DFT (r2SCAN) gives TiRu3 (I4/mmm) (lattice parameters set to TiAl3 values) a density of states within about 0.2 eV of the Fermi level of 1.283 states/eV per atom, a mean Fermi velocity of 3.026 10⁵ m/s, a shear modulus (Hill average) of 60.56 GPa, a Young's modulus (Hill average) of 160.9 GPa, an elastic constant C11 of 226.5 GPa and an elastic constant C12 of 188.7 GPa. DFT-PBEsol gives LaCr2Si2 (I4/mmm) (+1.6% uniaxial strain along [110]) a density of states within about 0.2 eV of the Fermi level of 0.537 states/eV per atom, a largest spin moment on one atom of 2.275 μB, an energy relative to the unstrained cell of 2.213 meV/atom and a uniaxial stress, positive in tension of 2.518 GPa. LAK predicts that Mg3TaS4 (Cmmm) has a density of states within about 0.2 eV of the Fermi level of 0.366 states/eV per atom. r2SCAN+rVV10 gives Hf2NbSe3Te3 (P3m1) (under biaxial strain of -1% in the (0001) plane) a density of states within about 0.2 eV of the Fermi level of 0.406 states/eV per atom, an energy relative to the unstrained cell of 2.181 meV/atom and a mean in-plane stress, positive in tension of -1.326 GPa. DFT-PBEsol gives BaMn2Ge2 (I4/mmm) (+2% biaxial strain in the (001) plane) a density of states within about 0.2 eV of the Fermi level of 0.656 states/eV per atom, a spin polarisation near the Fermi level of -45.78 %, a largest spin moment on one atom of 2.252 μB, a magnetocrystalline anisotropy (positive for an easy axis) of 0.362 meV/atom, a magnetocrystalline anisotropy per volume (positive for an easy axis) of 2.841 MJ/m³ and an orbital moment of the most magnetic element of 0.029 μB. When unstrained BaMn2Ge2 (I4/mmm) is measured, the ordered moment is 3.6 μB (for Mn, 2 K, neutron diffraction). DFT-PBEsol gives Sr2TaO4 (I4/mmm) (under uniaxial strain of +3% in the [100] direction) a density of states within about 0.2 eV of the Fermi level of 0.345 states/eV per atom, an energy relative to the unstrained cell of 9.833 meV/atom and a uniaxial stress, positive in tension of 7.206 GPa. r2SCAN-L predicts that NbMo2S3Se3 (P3m1) has a density of states within about 0.2 eV of the Fermi level of 0.323 states/eV per atom. r2SCAN+SOC gives HfZr3Mo2Si4 (Amm2) a density of states within about 0.2 eV of the Fermi level of 0.323 states/eV per atom. DFT (r2SCAN) gives CeZnMg (P63/mmc) a density of states within about 0.2 eV of the Fermi level of 0.945 states/eV per atom, a spin polarisation near the Fermi level of 51.05 % and a largest spin moment on one atom of 1.166 μB. OFR2 gives Sn4CSi3 (Amm2) (under biaxial strain of +1% in the (001) plane) a density of states within about 0.2 eV of the Fermi level of 0.106 states/eV per atom. DFT (LDA) predicts that AgOF (C2/m) has a density of states within about 0.2 eV of the Fermi level of 0.750 states/eV per atom. DFT-PBEsol gives Hf2Zr4MnSn2 (Amm2) a density of states within about 0.2 eV of the Fermi level of 1.009 states/eV per atom, a shear modulus (Hill average) of 50.50 GPa, a Young's modulus (Hill average) of 132.4 GPa, a Poisson's ratio (Hill average) of 0.311, a longitudinal speed of sound in a polycrystal of 4.497 km/s and a transverse speed of sound in a polycrystal of 2.356 km/s. DFT-PBEsol gives RhNi6Ag (P4/mmm) a density of states within about 0.2 eV of the Fermi level of 1.408 states/eV per atom, a spin polarisation near the Fermi level of -55.76 % and a largest spin moment on one atom of 0.787 μB. SCAN+rVV10 gives Ti2Fe (I4/mmm) ((110)-plane biaxial strain: +1.5%, cell clamped out of plane) a density of states within about 0.2 eV of the Fermi level of 1.134 states/eV per atom and a mean Fermi velocity of 2.508 10⁵ m/s. DFT (r2SCAN) predicts that CoNi3GeSi3 (Pm) has a density of states within about 0.2 eV of the Fermi level of 0.261 states/eV per atom. r2SCAN+rVV10 gives FePTe4 (C2/m) a density of states within about 0.2 eV of the Fermi level of 0.524 states/eV per atom.